Calculated properties

GdIr₂ intermetallic in P6₃/mmc | DFT (r2SCAN) | elastic shear modulus: 86 GPa | Young's modulus of elasticity: 227 GPa
Li2W2P3Cl in P63/mmc | DFT (r2SCAN) | crystallographic density D_x: 6.91 g/cm³ | E_compound − E_competing phases: 13 meV/atom | cohesive energy: 4.70 eV per atom | total density of states (TDOS) at E_F: 0.24 per eV per atom
Ir3Ge7 in Im-3m, no spin | DFT (r2SCAN) | E_form: -0.23 eV per atom
niobium boride NbB₂ in R3̄m | DFT (r2SCAN) | crystallographic density D_x: 6.42 g/cm³ | E_compound − E_competing phases: 71 meV/atom | cohesive energy: 6.95 eV per atom | total density of states (TDOS) at E_F: 0.11 per eV per atom [experimental value: NbB2 (P6/mmm): cohesive energy = 480.3 kcal/mol (derived from the formation enthalpy); NbB2 (hexagonal, P6/mmm): density = 7000 kg/m³, or 7 g/cm³]
tetragonal double perovskite Cs₂AgAuCl₆ | hybrid DFT (HSE06) | E_form: -1.18 eV per atom
RbLiMnO2 in Amm2 | DFT (PBEsol) | E_form: -1.49 eV per atom
Fe₂OCl₄ in Amm2 | r2SCAN+U | net spin moment: 0.00 μB/atom
rhodium zirconium telluride RhZr₃Te₂ in P4mm | rev-vdW-DF2 | E_form: -0.68 eV per atom
CuH in F-43m, no spin | r2SCAN+rVV10 | atomic volume: 7.8 Å3/atom [experimental value: CuH (P63mc): volume = 8.36 Å³/atom (diffraction)]
hexagonal Laves phase WBe₂ | DFT (r2SCAN) | atomic volume: 10.4 Å3/atom
SbSeI in R3̄m | rev-vdW-DF2 | net spin moment: 0.00 μB/atom
beryllium phosphide BeP₂ in I4₁/amd | DFT (r2SCAN) | net spin moment: 0.00 μB/atom